DFT results

orthorhombic SrSnN₂ (Pna2₁) | DFT (r2SCAN) | magnetic moment per atom 0.0 μB/atom
RbLu3O4F2 (P-3m1) | DFT (r2SCAN) | formation energy per atom -3.6 eV per atom
orthorhombic CuBS₂ (Pca2₁) | DFT (r2SCAN) | electronic dielectric permittivity ε_el (r2SCAN meta-GGA) 7.76
Tl2TeI2Cl4 (I4/m) | DFT (r2SCAN) | magnetic moment per atom 0.0 μB/atom
Ni6AuZnN2 (Fm-3m) | DFT (r2SCAN) | crystallographic density D_x 10.00 g/cm^3 | energy above the convex hull of competing phases 4 meV per atom | cohesive energy 4.34 eV per atom | density of states at the Fermi level 0.82 per eV per atom
hexagonal BaIn₂Bi₂ (P6₃/mmc) | DFT (r2SCAN) | bulk elastic modulus 34 GPa
SrZn2N2 (P-3m1) | r2SCANh | calculated E_gap 1.6 eV; vs measured: band gap = 1.6 eV (powder)
hexagonal BaPd₃Si₂ (P6/mmm) | DFT (r2SCAN) | formation energy per atom -0.7 eV per atom
monoclinic RaLu₂Se₂Br₄ (P2₁/m) | hybrid DFT (HSE06) | calculated E_gap 2.8 eV
tetragonal Ir₂TiGa (I4/mmm) | DFT (r2SCAN) | cell volume per atom 14 Å³ per atom
hexagonal Zr₁₀Pb₃Bi₅ (P6̄2m) | DFT (r2SCAN) | magnetic moment per atom 0.0 μB/atom
tetragonal TmCu₂Ge₂ (I4/mmm) | DFT (r2SCAN) (remark: 4f moments left out) | magnetic moment per atom 0.0 μB/atom
Cs2CeAt6 (C2/m) | r2SCAN+rVV10 | crystallographic density D_x 6.25 g/cm^3 | energy above the convex hull of competing phases -1 meV per atom
hexagonal Na₅Li(O₂)₃ (P6̄m2) | hybrid DFT (HSE06) | calculated E_gap 3.7 eV
orthorhombic LiTlTe (Pnma) | r2SCAN+rVV10 | bulk elastic modulus 26 GPa
orthorhombic RbK₂NpO₄ (Pmna) | DFT (r2SCAN) | cell volume per atom 23 Å³ per atom